crystal, symmetry, functional, atomic volume [Å³ per atom], lab value
stannous chloride (SnCl₂), "Amm2, #38", r2SCAN+rVV10, 26, SnCl2 (Pnma): volume 26.49 Å³/atom (diffraction)
RbFeMoF6, I-4m2, r2SCAN+U, 16, -
ZrCuBa₂O₅, "P4/mmm, #123", GGA-PBEsol, 15, -
hydrogen hexatitanate (Ti₆O₁₁(OH)₂), "C2/m, #12", r2SCAN+rVV10, 12, -
CdMgBaP₂, "P3m1, #156", HSE, 25, -
3R-WS2, R3m, r2SCAN+D4, 18, volume 17.74 Å³/atom (diffraction)
FeSr₉O₁₀, "R3̄m, #166", r2SCAN+U, 16, -
TcZn₂O₄, "Imma, #74", r2SCANh, 11, -
copper metaphosphate (CuP₂O₆), "C2/c, #15", r²SCAN, 11, -
ThMnI₆, "R3̄, #148", r2SCAN+U+rVV10, 40, -
Tm6AuSiN2, R32, r²SCAN, 20, -
AgYSr₂Se₄, "C2/m, #12", r²SCAN, 27, -
Sn₃Pd₅, "P6₃/mcm, #193", r²SCAN, 18, -
Mn₄Y₂Ba₂O₁₁, "Cmmm, #65", r2SCAN+U, 12, -
antimony trisulfide (Sb₂S₃), "Ama2, #40", r2SCAN+rVV10, 28, Sb2S3 (Pnma): volume 24.30 Å³/atom (diffraction)
Sm2O3, P63, r²SCAN, 17, Sm2O3 (C2/m): volume 14.97 Å³/atom (diffraction)
NaPd3SiP, Imm2, r²SCAN, 16, -
MnBa₃S₅, "P6₃/m, #176", r²SCAN, 26, -
AgRb₂Se₂, "I4/mmm, #139", r2SCAN+rVV10, 31, -
VNa₅O₄F₂, "P2₁/c, #14", r²SCAN, 14, -
V₂NbKO₈, "R3̄m, #166", r2SCAN+rVV10, 17, -
bismuth oxychloride (BiOCl), "P4/ncc, #130", r2SCAN+rVV10, 21, "BiOCl (P4/nmm): volume 18.49 Å³/atom (293 K, diffraction)"
V4GeSiC2, P-6m2, r²SCAN, 11, -
Fe₂CsF₇, "P4/mmm, #123", r2SCAN+U, 16, -